According to GGA-PBEsol, ZrTaSi2 [R-3m] has a formation energy from the elements of -0.4 eV atom⁻¹.
In the lab, TiSe2 (hexagonal, P-3m1) shows a density of 5.26 g/cm³. At the r²SCAN level, tetragonal TiSe₂ [#141] shows a calculated density of 4.948 g cm⁻³, an average nearest-neighbor distance ⟨d_NN⟩ of 2.521 angstrom, an a of 5.087 angstrom, a lattice parameter c of 10.68 angstrom and a mean Se-site bond distance (CN = 3) of 2.539 angstrom.
At the PET-OMat-S (machine-learned potential) level, orthorhombic ZrTiN [#31] shows a bulk modulus of 178 GPa.
When BaF2 (Fm-3m) is measured, the volume is 19.86 Å³/atom (diffraction). At the WC level, frankdicksonite (BaF₂) shows an atomic volume of 20 Å3/atom.